compound	space group	theory	volume [Å³ per atom]	lab value
orthorhombic Ag2O3	Fdd2, #43	r²SCAN	12.5	volume = 12.36 Å³/atom (diffraction)